Q: What does PBEsol give for MgNi₂Sb (Immm)?
A: The cell volume per atom is 14.1 Å^3/atom.
Experiment gives MgNi2Sb (Fm-3m) a volume of 13.84 Å³/atom (diffraction).